With DFT-HSE06, we obtain for BiMnVO5 (P-1) an electronic permittivity of 4.52, a refractive index of 2.13, a birefringence of 0.166, a reflectance below the gap of 0.130 and an electronic polarisability of 14.6 Å³ per formula unit.
Calculations on BiGeF7 (P2_1, no. 4) with DFT-HSE06 yield an electronic permittivity of 2.46, a refractive index of 1.57, a birefringence of 0.015, a reflectance below the gap of 0.049 and an electronic polarisability of 9.87 Å³ per formula unit.
With DFT-HSE06, we obtain for GaInZnSe2S2 (C2, no. 5) an electronic permittivity of 5.75, a refractive index of 2.40, a birefringence of 0.033, a reflectance below the gap of 0.169 and an electronic polarisability of 25.0 Å³ per formula unit.
Calculations on Bi3AuO6 (P2/m) with DFT-HSE06 yield an electronic permittivity of 5.89, a refractive index of 2.43, a birefringence of 0.229, a reflectance below the gap of 0.173 and an electronic polarisability of 22.9 Å³ per formula unit.
Calculations on Cs2TeO3 (P321) with r2SCAN and r2SCAN+rVV10 yield an electronic permittivity of 2.88, an ionic permittivity of 4.65, a refractive index of 1.70, a birefringence of 0.037, a reflectance below the gap of 0.067 and an electronic polarisability of 14.1 Å³ per formula unit.
Calculations on TaMn2Ba3O9 (C2/m, no. 12) with DFT-HSE06 yield an electronic permittivity of 7.22, a refractive index of 2.69, a birefringence of 0.873, a reflectance below the gap of 0.209 and an electronic polarisability of 31.1 Å³ per formula unit.
With DFT-HSE06, we obtain for UCoSr2O6 (P2_1/c, no. 14) an electronic permittivity of 4.16, a refractive index of 2.04, a birefringence of 0.013, a reflectance below the gap of 0.117 and an electronic polarisability of 16.9 Å³ per formula unit.
Calculations on EuLi2SiO4 (P3_121, no. 152) with DFT-HSE06 yield an electronic permittivity of 3.03, a refractive index of 1.74, a birefringence of 0.007, a reflectance below the gap of 0.073 and an electronic polarisability of 8.66 Å³ per formula unit.
With r2SCAN and HSE06, we obtain for MgAgP2O7 (C2, no. 5) an electronic permittivity of 3.67, an ionic permittivity of 5.91, a refractive index of 1.92, a birefringence of 0.379, a reflectance below the gap of 0.099 and an electronic polarisability of 14.1 Å³ per formula unit.
Calculations on K2VO2(PO4) (P21/c) with DFT-r2SCAN yield an electronic permittivity of 2.52, an ionic permittivity of 4.51, a refractive index of 1.59, a birefringence of 0.054, a reflectance below the gap of 0.052 and an electronic polarisability of 13.0 Å³ per formula unit.
Calculations on C6H4Cl2N2NiO (P2/c, no. 13) with r2SCAN+rVV10 and HSE06 yield an electronic permittivity of 3.22, an ionic permittivity of 0.87, a refractive index of 1.79, a birefringence of 0.238, a reflectance below the gap of 0.081 and an electronic polarisability of 18.5 Å³ per formula unit.
Calculations on RhMgF5 (C2/c, no. 15) with DFT-HSE06 yield an electronic permittivity of 2.44, a refractive index of 1.56, a birefringence of 0.149, a reflectance below the gap of 0.048 and an electronic polarisability of 6.95 Å³ per formula unit.
When MoSe2 (P63/mmc) is measured, the electronic permittivity is 17.1 (2H, in the basal plane, infrared reflectivity), the refractive index is 4.22 and the size of the birefringence is 1.44 (layered, uniaxial, at 1550 nm, optically negative, spectroscopic ellipsometry). Calculations on 2H-MoSe2 (P6_3/mmc, no. 194) with r2SCAN and r2SCAN+rVV10 yield an electronic permittivity of 12.8, an ionic permittivity of 0.29, a refractive index of 3.58, a birefringence of 1.456, a reflectance below the gap of 0.317 and an electronic polarisability of 11.9 Å³ per formula unit.
Calculations on Sn2CaS3 (I4/mmm, no. 139) with DFT-HSE06 yield an electronic permittivity of 15.6, a refractive index of 3.95, a birefringence of 0.971, a reflectance below the gap of 0.355 and an electronic polarisability of 28.8 Å³ per formula unit.
With r2SCAN and r2SCAN+rVV10, we obtain for HfPbTl2S4 (C2/c, no. 15) an electronic permittivity of 9.01, an ionic permittivity of 24.5, a refractive index of 3.00, a birefringence of 0.092, a reflectance below the gap of 0.250 and an electronic polarisability of 35.1 Å³ per formula unit.
Calculations on GaLaOSe2 (Pca2_1, no. 29) with DFT-HSE06 yield an electronic permittivity of 6.02, a refractive index of 2.45, a birefringence of 0.069, a reflectance below the gap of 0.177 and an electronic polarisability of 16.5 Å³ per formula unit.
Calculations on FeMnF5 (C2/c, no. 15) with DFT-HSE06 yield an electronic permittivity of 2.57, a refractive index of 1.60, a birefringence of 0.132, a reflectance below the gap of 0.053 and an electronic polarisability of 7.54 Å³ per formula unit.
Calculations on MoMnSr2O6 (I4/m, no. 87) with r2SCAN+U and HSE06 yield an electronic permittivity of 5.54, an ionic permittivity of 30.4, a refractive index of 2.35, a birefringence of 0.288, a reflectance below the gap of 0.163 and an electronic polarisability of 17.8 Å³ per formula unit.
Measurements on FeYO3 (Pnma) find a size of the birefringence of 0.034 (single crystal, n_a - n_b, light along c, wavelengths 1100-1800 nm; later compensator data somewhat smaller, polarization rotation spectrum). With r2SCAN+U and HSE06, we obtain for orthorhombic FeYO3 an electronic permittivity of 4.96, an ionic permittivity of 19.3, a refractive index of 2.23, a birefringence of 0.051, a reflectance below the gap of 0.144 and an electronic polarisability of 7.67 Å³ per formula unit.
Calculations on ZnLaPO (P4/nmm, no. 129) with DFT-HSE06 yield an electronic permittivity of 7.67, a refractive index of 2.77, a birefringence of 0.351, a reflectance below the gap of 0.220 and an electronic polarisability of 11.9 Å³ per formula unit.
With DFT-HSE06, we obtain for NdKS2 (R-3m, no. 166) an electronic permittivity of 4.42, a refractive index of 2.10, a birefringence of 0.258, a reflectance below the gap of 0.126 and an electronic polarisability of 13.9 Å³ per formula unit.
With DFT-HSE06, we obtain for iridarsenite (IrAs2) an electronic permittivity of 16.5, a refractive index of 4.07, a birefringence of 0.168, a reflectance below the gap of 0.366 and an electronic polarisability of 10.6 Å³ per formula unit.
Calculations on GaKCl4 (Pnna, no. 52) with DFT-HSE06 yield an electronic permittivity of 2.52, a refractive index of 1.59, a birefringence of 0.016, a reflectance below the gap of 0.052 and an electronic polarisability of 13.4 Å³ per formula unit.
With DFT-HSE06, we obtain for Co4B2S6O25 (P-1) an electronic permittivity of 2.71, a refractive index of 1.65, a birefringence of 0.007, a reflectance below the gap of 0.060 and an electronic polarisability of 36.4 Å³ per formula unit.